## NiCu2 (I4/mmm), -0.8% uniaxial strain along [110]
r²SCAN results
volume per atom: 11.0 Å³ per atom

## chalcopyrite ZnSiP2, -3% uniaxial strain along [110], other dimensions held
GGA-PBEsol results
remark: without LO-TO splitting
highest phonon wavenumber at q = 0 (without LO–TO splitting): 503 cm-1
experimental value: unstrained ZnSiP2 (I-42d): highest zone-centre phonon 494 cm⁻¹ (optical phonon spectroscopy)